Simulation summary

crystal  symmetry  system  observed  method  remark  result
NbVW$_2$  P2/m  -  -  r2SCAN+SOC  -  DOS within ~0.4 eV of E$_F$ 0.765 states/eV per atom
LiPd2Sn  Fm-3m  neutral Sn-on-Li antisite, 32-atom cell  -  GGA-PBE  doubtful  DOS within ~0.4 eV of E$_F$ 0.399 states/eV per atom
CuAl$_3$  Pm-3m  -  -  GGA-PBEsol  -  volume per atom 14.8 Å³ per atom
C-type Lu$_2$Si$_2$O$_7$(110) surface  -  10.6 Å film  bulk Lu2Si2O7 (C2/m): optical gap 7.15 eV (10 K, exciton peak in synchrotron VUV luminescence excitation)  GGA-PBE  -  computed band gap 4.21 eV